Simulation summary

r²SCAN gives La substituting for Sc (site 2 of 5) in Mg3Sc12Zr in P4/mmm, tetragonal (site fraction 1/24) a lattice parameter along the a axis of 4.599 Å, a lattice constant c of 18.56 Å, a mean dopant-site bond length (CN = 12) of 3.281 Å and a change in average atomic volume of 0.972 %.
r²SCAN gives Rh substituting for Al in Al2CTa3 in P4132, cubic (site fraction 1/8) a lattice parameter along the a axis of 7.055 Å, a mean dopant-site bond length (CN = 12) of 2.845 Å and a change in average atomic volume of -0.147 %.
r²SCAN predicts that Hg2MgS4Zn in P3m1, trigonal has a lattice parameter along the a axis of 4.041 Å and a lattice constant c of 13.30 Å.
PBEsol predicts that SrCu3O4 in P4/mmm has a lattice parameter along the a axis of 5.445 Å and a lattice constant c of 3.543 Å. When SrCu3O4 (P4/mmm) is measured, a = 5.42 Å (film, 30 nm, electron diffraction).